{"formula": "Ba2Rh4GaSn", "sg": "P-3m1", "xc": "r²SCAN+rVV10", "average volume per atom [Å³/atom]": 24}
{"formula": "tetragonal Al8Fe4U", "sg": "I4/mmm, tetragonal", "xc": "DFT (PBE)", "average volume per atom [Å³/atom]": 15}
{"formula": "hexagonal dinickel germanide (Ni2Ge)", "sg": "P63/mmc, hexagonal", "xc": "r2SCAN meta-GGA", "average volume per atom [Å³/atom]": 12}
{"formula": "tetragonal Ga2Zr3", "sg": "P4/mbm, tetragonal", "xc": "DFT (PBE)", "average volume per atom [Å³/atom]": 20, "expt.": "volume 19.94 Å³/atom (diffraction)"}
{"formula": "trigonal VNbRb2Br6", "sg": "P-3m1, trigonal", "xc": "r²SCAN+U+rVV10", "average volume per atom [Å³/atom]": 30}
{"formula": "orthorhombic AuZnCsS2", "sg": "Cmme, orthorhombic", "xc": "r²SCAN+rVV10", "average volume per atom [Å³/atom]": 26}
{"formula": "trigonal Ga4Co2Li3", "sg": "P-3m1, trigonal", "xc": "r2SCAN meta-GGA", "average volume per atom [Å³/atom]": 13}
{"formula": "cubic ZnAg2Gd", "sg": "Fm-3m, cubic", "xc": "r2SCAN meta-GGA", "average volume per atom [Å³/atom]": 20}
{"formula": "monoclinic Th7B2C3", "sg": "Pm, monoclinic", "xc": "DFT (PBE)", "average volume per atom [Å³/atom]": 22}
{"formula": "rhombohedral TaAgCl6", "sg": "R3, rhombohedral", "xc": "r²SCAN+rVV10", "average volume per atom [Å³/atom]": 25}
{"formula": "cubic Laves phase Co2Sc", "case": "no spin", "xc": "DFT (PBE)", "average volume per atom [Å³/atom]": 13, "expt.": "Co2Sc (Fd-3m): volume 13.63 Å³/atom (diffraction)"}
{"formula": "monoclinic HgSeS2", "sg": "C2, monoclinic", "xc": "r²SCAN+rVV10", "average volume per atom [Å³/atom]": 24}
{"formula": "monoclinic LaKSiS4", "sg": "P21, monoclinic", "xc": "r2SCAN meta-GGA", "average volume per atom [Å³/atom]": 26}
{"formula": "cubic ZnRb3Cl5", "sg": "Fm-3m, cubic", "xc": "r²SCAN+rVV10", "average volume per atom [Å³/atom]": 36}
{"formula": "YOBr", "sg": "I4/mmm", "xc": "r²SCAN+D3", "average volume per atom [Å³/atom]": 23}
{"formula": "orthorhombic CdAg", "sg": "Immm, orthorhombic", "xc": "r2SCAN meta-GGA", "average volume per atom [Å³/atom]": 19, "expt.": "CdAg (Pm-3m): volume 18.46 Å³/atom (diffraction)"}